| Compound | Space group | Case | Theory | Remark | Ionization potential [eV] | experiment |
|---|---|---|---|---|---|---|
| Sr2OTe | Cmcm | (110) surface, 4.1 Å film | MS-B86bl | - | 3.75 | - |
| (100) CaSnO<sub>3</sub> surface | Pnma | 8.5 Å film | PBEsol | - | 6.28 | CaSnO3 (Pnma): ionisation energy 8.207 eV (film, 17 nm, in situ UPS) |
| (11-20) ordered In<sub>0.25</sub>Ga<sub>0.75</sub>P<sub>0.25</sub>As<sub>0.75</sub> surface | R3m | 4.0 Å film | HSEsol+SOC | - | 5.76 | - |
| HfZrTiS6 | Cm | sheet, 2 layers | r2SCAN+D3(BJ) | - | 6.51 | - |
| (100) VO<sub>2</sub> surface | P-1 | 9.2 Å film | HSEsol | doubtful: this k-mesh is coarse for a metal | 7.70 | - |
| GaAlSe<sub>3</sub> | - | point defect Al<sub>Ga</sub><sup>0</sup> in a sheet, 30-atom cell | HSE06 | doubtful | 7.02 | - |
| ScSiSe<sub>3</sub> | - | sheet | r2SCAN+D3(BJ) | - | 6.49 | - |
| (010) Ag<sub>2</sub>TlAsS<sub>4</sub> surface | I222 | 16.9 Å film | HISS | doubtful: the cells may differ in a second way, such as a distortion that only some of them made, so their differences needn't come from the stated change | 6.29 | - |